First-principles data

DFT-r2SCAN gives EuGd3S4 (space group Pmmm) a bulk modulus B_0 of 84 GPa. DFT-r2SCAN gives TiCrAs2 (space group P-3m1) a bulk modulus B_0 of 107 GPa. DFT-HSE06 gives Mg2HgCdSe4 (space group I-42m) a formation energy per atom of -1.0 eV atom⁻¹. isotropic Eliashberg theory in r²SCAN predicts that Zr3In (space group Pm-3m) has a r2SCAN-based critical temperature within the isotropic Migdal–Eliashberg formalism of 0.5 K. Boltzmann equation in r²SCAN gives tristrontium aluminate (space group I4/mmm) a fraction of the phonon thermal conductivity carried by interband tunneling at 300 K (r2SCAN BTE) of 5.48 %, a ratio of largest to smallest principal lattice thermal conductivity at 300 K from the phonon Boltzmann equation at the r²SCAN level of 1.61, a lowest directional κ_L at 300 K (r2SCAN, phonon BTE) of 6.32 W m-1 K-1, a mean ratio of phonon line width to phonon frequency at 300 K (DFT-BTE, r2SCAN) of 1.79 % and an average lattice thermal conductivity at 300 K from the Boltzmann transport equation with r2SCAN of 8.90 W m-1 K-1. HSE06+D3 gives IrTe6Cl3 (space group R-3c) a formation energy per atom of -0.4 eV atom⁻¹. G0W0@r²SCAN, before the exciton predicts that MgGa2GeN4 (space group I-42m) has a theoretical G₀W₀ quasiparticle gap (excitonic effects neglected) of 3.79 eV. r²SCAN, for the best-conducting or the mean polarisation predicts that Ni3InGe2 (space group P6/mmm) (remark: above a zero of ε1 at 3.10 eV that is too damped to count) has a lowest plasmon energy for the most conductive or the average polarisation of 15.54 eV. r²SCAN+U gives FeCrTeO6 (space group P4_2nm) an atomic volume of 11 Å3/atom. DFT-r2SCAN predicts that Sc4SeS5 (space group C2/m) has a G-modulus of 35 GPa and an E-modulus of 86 GPa. r²SCAN+rVV10 predicts that NaGeTaO5 (space group C2/c) has an atomic volume of 13 Å3/atom. In the lab, NaGeTaO5 (C2/c) shows a volume of 12.75 Å³/atom (diffraction). DFT-r2SCAN gives TiPtZn2 (space group Fm-3m) a max. atomic moment of 0.57 Bohr magnetons, a μ_0M_s of 0.00 T, a modulus of the electron spin polarization P(E_F) of 0.00 % and a ferromagnetic stabilization energy relative to the lowest competing magnetic order of -10 meV per magnetic atom. derived from AMSET without the carriers' screening of phonons (r²SCAN's bands fitted to HSE06's, with spin-orbit coupling), and from the phonons' Boltzmann equation (r²SCAN+rVV10) gives KPt2Se3 (space group R-3m) a maximum n-type thermoelectric figure of merit at 900 K (κ_L scaled from 300 K) of 1.025. Boltzmann equation in r²SCAN, with Li's mass set to 79 gives phenakite-type lithium selenate (temperature: 300, mass of: Li, mass: 79.0) an average lattice thermal conductivity at 300 K (BTE, r2SCAN) with the atomic mass of one element changed of 2.49 W m-1 K-1, a largest principal value of the r2SCAN BTE lattice thermal conductivity tensor at 300 K with the mass of one element artificially altered of 3.33 W m-1 K-1, a κ_lat along the lowest-conductivity axis (T = 300 K, BTE, r²SCAN, mass of one atomic species changed) of 2.07 W m-1 K-1, a r2SCAN-BTE phonon thermal conductivity anisotropy factor (highest/lowest direction) at 300 K after changing the atomic mass of one element of 1.61, a κ_lat (avg., isotopically pure, 300 K, r2SCAN-BTE, mass of one element modified) of 2.52 W m-1 K-1 and a r²SCAN BTE mode-averaged phonon linewidth normalized by frequency at 300 K with mass substitution on one element of 2.97 %. DFT-r2SCAN gives LaCuTe2 (space group P3m1) a magnetic moment per atom of 0.0 μB/atom. DFT-r2SCAN gives spinel cadmium aluminate an atomic volume of 10 Å3/atom.